Simulation summary

When ordered Ge0.5Si0.5O2 (C2221) ((010) plane strained biaxially by -0.5%) is calculated with LDA, the calculated energy band gap is 4.24 eV. We ran GGA-PBEsol on wurtzite InP (P63mc) and found that its isotropic shear modulus μ (Hill approximation) is 31.97 GPa, its Young's modulus (Voigt–Reuss–Hill average) is 82.67 GPa, its C11 is 112.9 GPa, its C12 is 48.99 GPa and its C13 is 36.43 GPa. Experimentally, InP (F-43m) has a Young's modulus of 89 GPa. Experimentally, InP (zincblende, F-43m) has a shear modulus of 36.5 GPa (isotropic polycrystal average). We ran HSE on Li2P3 (C2/m) (at 3 GPa) (remark: doubtful: the step to a band edge, which was taken from another method's bands, may not hold here) and found that its calculated energy band gap is 1.46 eV. When orthorhombic MgSiN2 ((010) plane strained biaxially by -1%) is calculated with GGA-PBEsol, the static dielectric constant is 8.8. As measured, unstrained MgSiN2 (Pna21) has a static permittivity of 10 (powder). When a sheet of BiSbSe3 (-1.2% biaxial strain in its plane) is calculated with HSE, the calculated minimum vertical band gap is 1.528 eV. When ZrPt3S4Se4 (P3m1) is calculated with GGA-PBE, the calculated energy band gap is 0.00 eV. When Ru6Ge2Si (P-6) ((0001) plane strained biaxially by -0.5%) is calculated with GGA-PBEsol, the strain along the (0001) plane normal is 0.477 %. We ran rigid-ion Morse (force field) on SrCaZrTiO6 (P42/m) and found that its atomic volume is 12.7 Å³/atom. When Mg2Ni3P (R-3m) (uniaxially strained by +0.5% along [0001]) is calculated with GGA-PBE, the atomic volume is 13.0 Å³/atom. When wurtzite ZnSe (P63mc) ((0001) plane strained biaxially by +2%) is calculated with vdW-DF-cx, the lowest ω_opt(Γ) (< 0 if imaginary) is 61.42 cm-1. We ran GLLB-SC on ordered Sn0.25Si0.75O2 (C2/m) ((100) plane strained biaxially by -0.5%) and found that its hole effective mass mh* harmonically averaged over directions is 1.397 m0. We ran PW91 on ordered Mg0.5Zn0.5O (P3m1) ((0001) plane strained biaxially by -1%) and found that its hole effective mass mh* harmonically averaged over directions is 0.844 m0, its ΔE vs. the undeformed cell is 1.636 meV/atom and its ⟨σ∥⟩ (tension positive) is -2.047 GPa. We ran r²SCAN on Na3VO4 (Pmn21) and found that its total magnetic moment per atom is 0.00 μB per atom. We ran GGA-PBE on CdHgSSe (P3m1) (uniaxially strained by -0.75% along [11-20]) and found that its lattice parameter along the a axis is 4.317 angstrom, its c lattice constant is 7.066 angstrom, its density ρ is 6.208 g/cm^3, its average nearest-neighbour interatomic distance is 2.619 angstrom, its smallest first-neighbour distance of selenium is 2.681 angstrom and its distance from Se to its farthest first-shell neighbor is 2.702 angstrom. We ran LDA on ZnSiN2 (P3m1) ((0001) plane strained biaxially by +2.4%) and found that its ΔE vs. the undeformed cell is 14.65 meV/atom and its ⟨σ∥⟩ (tension positive) is 9.287 GPa. When PdNi3SiGe3 (Pm) is calculated with GGA-PBE, the atomic volume is 14.2 Å³/atom. We ran SevenNet-0 (machine-learned potential) on MnCoNi2 (Pmmm) (-2.4% biaxial strain parallel to (001), zero out-of-plane strain) (remark: not the ground state) and found that its ΔE vs. the undeformed cell is 12.98 meV/atom and its ⟨σ∥⟩ (tension positive) is -8.433 GPa. We ran GGA-PBE on AlGaSnO5 (P2/m) and found that its hole effective mass mh* harmonically averaged over directions is 3.849 m0. We ran WC on layered α-LiAlO2 ((0001) plane strained biaxially by -1%) and found that its atomic volume is 8.0 Å³/atom. Experimentally, unstrained LiAlO2 (P41212) has a volume of 10.43 Å³/atom (345 K, diffraction). We ran GGA-PBEsol on ScTiBiAlO6 (R3) ((0001) plane strained biaxially by +1.6%) and found that its total magnetic moment per atom is 0.06 μB per atom. We ran SCAN on Nb6AlSb (Pm-3) (uniaxially strained by +1.5% along [111]) and found that its DOS within ~0.2 eV of EF is 1.293 states/eV per atom. When GeSi2P4 (P21/m) ((100) plane strained biaxially by -1.2%) is calculated with GGA-PBEsol, the atomic volume is 21.7 Å³/atom. When MnFeNi6 (P4/mmm) is calculated with r²SCAN, the DOS within ~0.2 eV of EF is 0.474 states/eV per atom, the electron spin polarization in an energy window around EF is -35.87 % and the maximum local spin moment is 3.599 μB. We ran PET-OMat-S (machine-learned potential) on RuCo2NiSi8 (Cm) and found that its formation energy per atom is -0.39 eV/atom.